Calculated properties

GGA-PBEsol gives tetragonal ScGeSe₂I in I4̄m2 (-0.8% equibiaxial strain in (001)) a cell parameter a of 4.181 Å, a unit cell dimension c of 16.62 Å, a crystal density of 4.600 g/cm3, a nearest-neighbor distance averaged over all atoms of 2.660 Å, a min. Se–1NN distance of 2.548 Å and a maximum first-shell Se–neighbour separation r_max of 2.699 Å.
PBE+D3(BJ) gives tetragonal Fe₂SeTe in P4/nmm (+1% uniaxial strain parallel to [110]) a cell parameter a of 3.566 Å, a unit cell dimension c of 11.90 Å, a crystal density of 6.981 g/cm3, a nearest-neighbor distance averaged over all atoms of 2.430 Å, a min. Fe–1NN distance of 2.387 Å and a maximum first-shell Fe–neighbour separation r_max of 2.560 Å.
GGA-PBEsol gives cubic aluminium antimonide (AlSb) in Pa3̄ a cell parameter a of 7.517 Å, a crystal density of 4.651 g/cm3 and a nearest-neighbor distance averaged over all atoms of 2.651 Å. In experiments on AlSb (cubic, F-43m), the density is 4.26 g/cm³ (298 K).
GGA-PBEsol predicts that trigonal Zn₂SSe in P3m1 (-1.2% equibiaxial strain in (0001)) has a cell parameter a of 3.836 Å, a unit cell dimension c of 19.22 Å, a crystal density of 4.918 g/cm3, a nearest-neighbor distance averaged over all atoms of 2.339 Å, a min. Se–1NN distance of 2.396 Å and a maximum first-shell Se–neighbour separation r_max of 2.441 Å.
GGA-PBE gives hexagonal MgAu₂Al in P6₃/mmc (-2% uniaxial strain parallel to [0001]) a cell parameter a of 4.431 Å, a unit cell dimension c of 8.541 Å, a crystal density of 10.18 g/cm3, a nearest-neighbor distance averaged over all atoms of 2.714 Å, a min. Au–1NN distance of 2.662 Å and a maximum first-shell Au–neighbour separation r_max of 2.950 Å.
GGA-PBEsol predicts that orthorhombic CoCuSi₂ in Pmc2₁ (-1% equibiaxial strain in (001)) has a cell parameter a of 3.293 Å, a lattice parameter b of 5.590 Å, a unit cell dimension c of 5.223 Å, a crystal density of 6.171 g/cm3, a nearest-neighbor distance averaged over all atoms of 2.272 Å and a min. Si–1NN distance of 2.236 Å.
GGA-PBE gives Nb2Fe21C6 in Fm-3m a cell parameter a of 10.54 Å.
GGA-PBE gives B2 ruthenium monoaluminide a cell parameter a of 3.003 Å, a crystal density of 7.853 g/cm3, a nearest-neighbor distance averaged over all atoms of 2.601 Å, a min. Ru–1NN distance of 2.601 Å and a maximum first-shell Ru–neighbour separation r_max of 2.601 Å. When it is measured, a = 2.992 Å (diffraction) and the density is 7.95 g/cm³ (B2).
r²SCAN predicts that rock-salt tin antimonide has a cell parameter a of 6.139 Å, a crystal density of 6.903 g/cm3, a nearest-neighbor distance averaged over all atoms of 3.070 Å, a min. Sb–1NN distance of 3.070 Å and a maximum first-shell Sb–neighbour separation r_max of 3.070 Å. Experiment gives it a = 6.13 Å (NaCl type) and a density of 6.94 g/cm³ (B1).
GGA-PBE gives orthorhombic RuNbO₄ in Cmmm (at p = 10 GPa) a cell parameter a of 6.469 Å, a lattice parameter b of 6.559 Å, a unit cell dimension c of 3.098 Å, a crystal density of 6.518 g/cm3, a nearest-neighbor distance averaged over all atoms of 1.989 Å and a min. O–1NN distance of 1.979 Å.
GGA-PBE gives FeMn2CSn in P4/mmm a cell parameter a of 3.882 Å, a unit cell dimension c of 3.891 Å, a crystal density of 8.393 g/cm3 and a nearest-neighbor distance averaged over all atoms of 2.103 Å.
GGA-PBE gives tetragonal FeCu₃Co₄Mn₄Ni₄ in I4mm (at p = 10 GPa) a cell parameter a of 5.677 Å, a unit cell dimension c of 10.91 Å, a crystal density of 8.850 g/cm3, a nearest-neighbor distance averaged over all atoms of 2.409 Å, a min. Co–1NN distance of 2.387 Å and a maximum first-shell Co–neighbour separation r_max of 2.882 Å.